Simulation summary

TbCsS2 (R-3m), evaluated at temperature T = 300 K; r2SCAN+rVV10; phonon thermal conductivity (κph): 4.0 W m-1 K-1; lattice thermal conductivity without isotope scattering: 4.0 W m-1 K-1; lattice thermal conductivity at a grain size of 100 nm: 2.8 W m-1 K-1; lattice thermal diffusivity αL: 2.9 mm²/s; volumetric specific heat at constant volume: 1.36 MJ/(m³ K); Cv-weighted anharmonic phonon linewidth as % of frequency: 1.7
CaTe3O8 (C2/c), at 300 K; r2SCAN; phonon thermal conductivity along the a axis: 3.8 W m-1 K-1; lattice thermal conductivity along the b axis: 2.7 W m-1 K-1; κ_lat (c axis): 5.4 W m-1 K-1
ScBiO4 (P2/c), evaluated at temperature T = 300 K; r2SCAN; phonon thermal conductivity (κph): 11 W m-1 K-1; lattice thermal conductivity without isotope scattering: 11 W m-1 K-1; lattice thermal conductivity at a grain size of 100 nm: 6.4 W m-1 K-1; lattice thermal diffusivity αL: 4.5 mm²/s; volumetric specific heat at constant volume: 2.55 MJ/(m³ K); Cv-weighted anharmonic phonon linewidth as % of frequency: 1.3
MnRbSb (P4/nmm), evaluated at temperature T = 300 K; r2SCAN+rVV10; phonon thermal conductivity along the a axis: 4.4 W m-1 K-1; lattice thermal conductivity along the b axis: 4.4 W m-1 K-1; κ_lat (c axis): 1.4 W m-1 K-1
ordered Mg0.5Zn0.5O (P3m1), evaluated at temperature T = 600 K; r2SCAN; phonon thermal conductivity (κph): 20 W m-1 K-1; lattice thermal conductivity without isotope scattering: 21 W m-1 K-1; lattice thermal conductivity at a grain size of 100 nm: 14 W m-1 K-1; lattice thermal diffusivity αL: 6.2 mm²/s; volumetric specific heat at constant volume: 3.26 MJ/(m³ K); Cv-weighted anharmonic phonon linewidth as % of frequency: 2.1
Cr4InNiSe8 (F-43m), evaluated at temperature T = 300 K; r2SCAN; phonon thermal conductivity (κph): 8.4 W m-1 K-1; lattice thermal conductivity without isotope scattering: 8.6 W m-1 K-1; lattice thermal conductivity at a grain size of 100 nm: 4.2 W m-1 K-1; lattice thermal diffusivity αL: 4.6 mm²/s; volumetric specific heat at constant volume: 1.83 MJ/(m³ K); Cv-weighted anharmonic phonon linewidth as % of frequency: 0.70
GaNaK2As2 (Ibam), evaluated at temperature T = 300 K; r2SCAN+rVV10; phonon thermal conductivity (κph): 2.0 W m-1 K-1; lattice thermal conductivity without isotope scattering: 2.0 W m-1 K-1; lattice thermal conductivity at a grain size of 100 nm: 1.5 W m-1 K-1; lattice thermal diffusivity αL: 1.3 mm²/s; volumetric specific heat at constant volume: 1.49 MJ/(m³ K); Cv-weighted anharmonic phonon linewidth as % of frequency: 1.9
V2TiSe4 (C2/m), evaluated at temperature T = 300 K; r2SCAN; phonon thermal conductivity along the a axis: 5.0 W m-1 K-1; lattice thermal conductivity along the b axis: 6.7 W m-1 K-1; κ_lat (c axis): 4.5 W m-1 K-1
BaMg2Se3 (Immm), at 600 K; r2SCAN+rVV10; phonon thermal conductivity along the a axis: 1.1 W m-1 K-1; lattice thermal conductivity along the b axis: 1.6 W m-1 K-1; κ_lat (c axis): 0.91 W m-1 K-1
CuAl2CrTi2S8 (Cm), at 600 K; r2SCAN; phonon thermal conductivity (κph): 3.8 W m-1 K-1; lattice thermal conductivity without isotope scattering: 3.9 W m-1 K-1; lattice thermal conductivity at a grain size of 100 nm: 2.4 W m-1 K-1; lattice thermal diffusivity αL: 1.7 mm²/s; volumetric specific heat at constant volume: 2.23 MJ/(m³ K); Cv-weighted anharmonic phonon linewidth as % of frequency: 2.8
CdKSb (P4/nmm), evaluated at temperature T = 300 K; r2SCAN+rVV10; phonon thermal conductivity (κph): 1.7 W m-1 K-1; lattice thermal conductivity without isotope scattering: 1.7 W m-1 K-1; lattice thermal conductivity at a grain size of 100 nm: 1.3 W m-1 K-1; lattice thermal diffusivity αL: 1.3 mm²/s; volumetric specific heat at constant volume: 1.29 MJ/(m³ K); Cv-weighted anharmonic phonon linewidth as % of frequency: 2.7; vs experimental value: thermal conductivity 0.82 W/(m K) (polycrystal, 300 K, less the electrons' part)
MgBaO2 (Cmcm), evaluated at temperature T = 600 K; r2SCAN; phonon thermal conductivity (κph): 3.2 W m-1 K-1; lattice thermal conductivity without isotope scattering: 3.3 W m-1 K-1; lattice thermal conductivity at a grain size of 100 nm: 2.8 W m-1 K-1; lattice thermal diffusivity αL: 1.3 mm²/s; volumetric specific heat at constant volume: 2.50 MJ/(m³ K); Cv-weighted anharmonic phonon linewidth as % of frequency: 5.3